DFT results

| crystal | symmetry | theory | result |
|---|---|---|---|
| BiCaO2Cl | P21/m | an estimate of Ce³⁺'s light (PBEsol ΔSCF and a learned potential's force constants, scaled to measurement) | estimated photon energy of 5d → 4f emission from trivalent cerium 3.09 eV |
| trirutile VTa2O6 | - | DFT-r2SCAN | shear modulus G 95 GPa; Young's modulus E 247 GPa |